{"compound": "ordered MoS1.5Se0.5", "space_group": "P3m1", "system": "-3% uniaxial deformation along [0001]", "method": "GGA-PBE", "calculated Eg [eV]": 0.51, "lab value": "MoS1.5Se0.5 (alloy, P63/mmc): optical gap 1.79 eV (1 layer, photoluminescence)"}
{"compound": "Ti2NbHfSi4", "space_group": "Pmmm", "method": "GGA-PBE", "ρ [g cm⁻³]": 6.318, "mean nearest-neighbour distance [Å]": 2.608, "cell length a [Å]": 3.657, "b-axis length [Å]": 4.542, "cell length c [Å]": 7.587, "⟨dNN⟩ (Hf site, 12-fold coordination) [Å]": 2.871}